First-principles data

Zr2HfN (Immm); PET-MAD-S 1.6 (machine-learned potential); G_VRH 50.75 GPa; modulus of elasticity (Hill average) 131.9 GPa; ν_VRH 0.299; speed of sound (longitudinal, polycrystalline) 4.546 km s⁻¹; shear sound speed (polycrystalline) 2.433 km s⁻¹; elastic Debye temperature θ_D 307.8 K
Ca3ZnAl3Cd2 (P-62m); SevenNet-0 (machine-learned potential) (remark: doubtful: it relaxed to a cell whose proportions differ from the given one's by over 8%); C44 19.68 GPa; ν_VRH 0.331; speed of sound (longitudinal, polycrystalline) 4.133 km s⁻¹; shear sound speed (polycrystalline) 2.079 km s⁻¹; elastic Debye temperature θ_D 243.4 K
YAuTe2 (R-3m); PBEsol; C13 39.96 GPa; C33 146.8 GPa; C44 1.46 GPa; ν_VRH 0.423
CaPd2As4 (calcium palladium arsenide) (I4/mmm); r2SCAN; average volume per atom 22.7 Å³ per atom
Ga3Al5Sb8 (R3m); r²SCAN+rVV10; calculated smallest valence-to-conduction band gap at the same k-point 0.763 eV
Zn2Al2Se5 (P-3m1); rVV10; average volume per atom 23.3 Å³ per atom
boron monoselenide (BSe) (P-3m1); SevenNet-0+D3(BJ) (machine-learned potential) (remark: doubtful: it relaxed to a cell whose proportions differ from the given one's by over 8%); lowest ω_opt(Γ) (< 0 if imaginary) 91.98 cm⁻¹
Y2Ag3Pt3P2 (Fmm2); r2SCAN; nearest-neighbor distance averaged over Ag atoms 2.505 Å
MgYRh4 intermetallic (F-43m); optB88-vdW; electronic density of states near the Fermi level (within about 0.2 eV) 0.790 states/eV per atom
gold(I) sulfide (Au2S) (Pn-3m); HSE06; average volume per atom 24.9 Å³ per atom [measured: volume = 21.09 Å³/atom (diffraction)]
GaScZnSeS2Te (P1); PBEsol; average volume per atom 25.2 Å³ per atom
Sm2ZnAl intermetallic (P4/mmm), using the Sm2ZnIn cell parameters; LDA; magnetic moment 2.99 μB/atom
ZrTa2Nb3 (P4/mmm); optB86b-vdW; average volume per atom 18.7 Å³ per atom
MgNiCuZn intermetallic (F-43m), external pressure of 5 GPa; HSE06; calculated band-gap energy 0.00 eV
TaW2N3 (tantalum tungsten nitride) (P63mc); r2SCAN; average volume per atom 12.1 Å³ per atom
ordered TaTiGe0.5Si0.5 (P4mm); PBEsol; average volume per atom 15.5 Å³ per atom
MoHfS3Te (P3m1), external pressure of 2 GPa; HSE12s; calculated band-gap energy 0.00 eV
LaNi2As2 (I4/mmm), +1.5% biaxial strain in the (001) plane; HSE06; calculated band-gap energy 0.00 eV
LaLuCo2Si2 (Imma); HISS (remark: doubtful); calculated band-gap energy 0.27 eV
ordered AlAs0.5Sb0.5 (P3m1); SCAN; formation energy -0.35 eV per atom
InSbGeTe4 (R3m), +1% biaxial strain in the (0001) plane; HSEsol+SOC; calculated smallest valence-to-conduction band gap at the same k-point 0.511 eV
SrHg3Ga (I4mm), on the lattice of SrZn3Ga; r2SCAN; electronic density of states near the Fermi level (within about 0.2 eV) 0.342 states/eV per atom
RhBaSiO6 (P312); LAK; electronic density of states near the Fermi level (within about 0.2 eV) 0.189 states/eV per atom; degree of spin polarisation around E_F 58.05 %; largest single-site spin moment (m_max) 1.367 μB
BaTiN2 (barium titanium nitride) (P4/nmm); PBEsol; bulk modulus B_0 114 GPa